Computed values

* hexagonal C40 TiSi₂: DFT (PBEsol) E_form -0.66 eV per atom [experiment: TiSi2 (Fddd): formation enthalpy -170 kJ/mol (give or take 0.029, by high-temperature calorimetry)]